cobalt (Fm-3m, cubic) by DFT (PBE) → mean atomic volume 10.8 A^3/atom; vs observed: volume = 11.13 Å³/atom (291 K, diffraction)
potassium mercury phosphide (K4HgP2) (R-3m, rhombohedral) by DFT (PBEsol) → mean atomic volume 34.9 A^3/atom; vs observed: volume = 35.78 Å³/atom (diffraction)
hafnium niobium vanadium carbide (Hf2Nb2VC5) (R3m, rhombohedral), at 3 GPa by PET-MAD-S 1.6 (machine-learned potential) → mean atomic volume 11.1 A^3/atom
hafnium cobalt phosphide (HfCo4P2) (P42/mnm, tetragonal) by DFT (PBE) → mean atomic volume 11.9 A^3/atom
ScAlN2 (R-3m), R-3m order with 38% unlike pairs by PET-OMat-S (machine-learned potential) → mean atomic volume 10.0 A^3/atom
Tl6SiGeF14 (Cmmm, orthorhombic) by SevenNet-0 (machine-learned potential) → mean atomic volume 17.9 A^3/atom
SnHf2SiO8 (Pmmn, orthorhombic) by DFT (PBEsol) → mean atomic volume 11.1 A^3/atom
zinc vanadium tantalum oxide (Zn2V2Ta2O9) (P-3c1, trigonal) by PBE+U → mean atomic volume 11.7 A^3/atom
magnesium iridium phosphide (MgIrP2) (R3m, rhombohedral), at 1 GPa by DFT (PBE) → mean atomic volume 20.8 A^3/atom
ordered Al0.75In0.25P (P-43m, cubic), -0.5% uniaxial strain along [001] by PET-OMAD-S (machine-learned potential) → mean atomic volume 21.5 A^3/atom
lanthanum lead titanium oxide (La2PbTiO6) (P4/mmm, tetragonal) by DFT (PBEsol) → mean atomic volume 14.1 A^3/atom
potassium aluminum hafnium oxide (KAlHf2O6) (P4/mmm, tetragonal) by MACE-MPA-0 (machine-learned potential) → mean atomic volume 13.8 A^3/atom
alpha-quartz silicon dioxide (P3121, trigonal), +1.2% biaxial strain in the (0001) plane by PET-OMat-S (machine-learned potential) → mean atomic volume 13.6 A^3/atom; vs observed: unstrained SiO2 (P3221): volume = 12.55 Å³/atom (diffraction)
copper indium aluminum sulfide (Cu2InAlS4) (P-3m1, trigonal) by DFT (PBE) → mean atomic volume 21.2 A^3/atom
TlGaSSe (P3m1, trigonal) by MACE-MPA-0+D3(BJ) (machine-learned potential) → mean atomic volume 26.3 A^3/atom
Pt3Pb2TeS (R3m), -1.5% uniaxial strain along [0001] by DFT (PBE) → mean atomic volume 23.9 A^3/atom
Al3PAs2 (Imm2, orthorhombic), -2% uniaxial strain along [010] by DFT (PBEsol) → mean atomic volume 21.8 A^3/atom
Ti3TaNb4Ru8 intermetallic (P4mm, tetragonal), at 8 GPa by DFT (r2SCAN) → mean atomic volume 14.8 A^3/atom
ScInAl2N4 (P3m1) by CHGNet 0.3.0 (machine-learned potential) → mean atomic volume 12.9 A^3/atom
ordered Sn0.5Ge0.5O (Cm, monoclinic) by rev-vdW-DF2 → mean atomic volume 16.6 A^3/atom
Hg2GeSe4 (I-4, tetragonal), +1% biaxial strain in the (100) plane by DFT (PBEsol) → mean atomic volume 26.3 A^3/atom; vs observed: unstrained Hg2GeSe4 (I-4): volume = 25.93 Å³/atom (diffraction)
Mo4S3Se4Te (Cm, monoclinic), +0.8% uniaxial strain along [010] by PET-MAD-S 1.6+D3(BJ) (machine-learned potential) → mean atomic volume 20.3 A^3/atom
ordered Hf0.75Ti0.25N (Imm2, orthorhombic) by DFT (LDA) → mean atomic volume 10.7 A^3/atom
ScInO3 (R32) by SevenNet-0 (machine-learned potential) → mean atomic volume 12.7 A^3/atom
rorisite (CaFCl) (P4/nmm) by DFT (r2SCAN) → mean atomic volume 17.2 A^3/atom; vs observed: volume = 17.23 Å³/atom (diffraction)
Ag2AuSn intermetallic (Fm-3m, cubic) by MACE-MPA-0 (machine-learned potential) → mean atomic volume 19.6 A^3/atom
alpha-titanium aluminum carbide 312 by optB88-vdW → mean atomic volume 12.8 A^3/atom
ZrSi2O6 (C222), at 2 GPa by PET-OMat-S (machine-learned potential) → mean atomic volume 17.1 A^3/atom
osmium tin selenide (OsSnSe) (Pmn21, orthorhombic) by DFT (PBE) → mean atomic volume 20.1 A^3/atom
InAlN2 (P3m1) by rSCAN → mean atomic volume 12.9 A^3/atom
zinc-blende GaSb (F-43m), -0.8% uniaxial strain along [001] by DFT (PBE) → mean atomic volume 30.2 A^3/atom
Ti4S5Se3 (P3m1), P3m1 order with 30% unlike pairs by GFN1-xTB (tight binding) (remark: doubtful: it relaxed to a cell whose proportions differ from the given one's by over 8%) → mean atomic volume 17.8 A^3/atom